First-principles data

Calculations on Sc4CoAu2Ga (space group R-3m) with HSE06 yield a mean atomic volume of 18.3 Å³/atom. Calculations on Ba2ScFeO6 (space group P4/mmm) (ordered P4/mmm structure with 67% unlike-atom pairs) with SevenNet-l3i5 (machine-learned potential) yield a mean atomic volume of 13.8 Å³/atom. With PBEsol, we obtain for C54 titanium digermanide (+1.5% [010] uniaxial strain) a mean atomic volume of 15.7 Å³/atom. As measured, unstrained TiGe2 (Fddd) has a volume of 15.97 Å³/atom (diffraction). With SevenNet-0 (machine-learned potential), we obtain for Ni2Ag2In5Bi (space group P3m1) (biaxial ε_∥ = -1.5%, (0001) plane) a mean atomic volume of 21.6 Å³/atom. Calculations on C10H16N4O4 (space group P21/c) (pressurized to 2 GPa) with rVV10 yield a mean atomic volume of 8.5 Å³/atom. When C10H16N4O4 (P21/c) at ambient pressure is measured, the volume is 9.65 Å³/atom (diffraction). With PET-OMat-S (machine-learned potential), we obtain for Ti3NbCo2 (space group P4/mmm) a mean atomic volume of 14.7 Å³/atom. With PET-MAD-S 1.6 (machine-learned potential), we obtain for Ga2B2As3Sb (space group P3m1) (-2% biaxial strain in the (10-10) plane) a mean atomic volume of 18.7 Å³/atom. With rVV10, we obtain for ordered PdSe0.5S1.5 (space group P21) (biaxial ε_∥ = -0.8%, (001) plane) a mean atomic volume of 20.5 Å³/atom.